SrCaPt3Zn [R3m], -0.75% uniaxial strain along [1-100] / DFT-r2SCAN / mean transverse strain: 0.213 %
BaLa2Ag [P4mm] / PET-MAD-S 1.6 (machine-learned potential) / formation energy: -0.10 eV per atom
BN [Fmm2], +1% biaxial strain in the (010) plane / HSE06+BSE / binding energy of the lowest direct exciton: 0.717 eV / energy of the lowest bright exciton: 4.994 eV / refractive index at 589 nm with excitons: 2.217 [measured: unstrained BN (4-coordinated): refractive index 2.117 (at 589 nm); unstrained BN (hBN, P63/mmc): exciton binding energy 149 meV (single crystal, optical absorption and cathodoluminescence)]
MgRhZn [Imma], on the lattice of MgAgZn / DFT-PBEsol / electron-phonon coupling constant λ: 0.410 / electrons' mean free path at 300 K: 5.730 nm
CGe3 [P-4m2] / DFT-PBEsol (remark: without LO-TO splitting) / highest zone-center phonon frequency: 551 cm⁻¹
B2 TiAl [Pm-3m] / r2SCAN+rVV10 (remark: doubtful: it includes the strain energy of another functional's geometry) / formation energy: -0.31 eV per atom [measured: TiAl (P4/mmm): formation enthalpy -72.81 kJ/mol, or -0.3773 eV/atom]
Fe2Rh4SnPb [Cmmm] / GAM (remark: doubtful: it includes the strain energy of another functional's geometry) / energy of mixing from FeRh2Sn and FeRh2Pb in the I4/mmm structure: 3.597 meV/atom
YK2BiSeS3 [Pm] / PET-OMAD-S (machine-learned potential) / bulk modulus: 40 GPa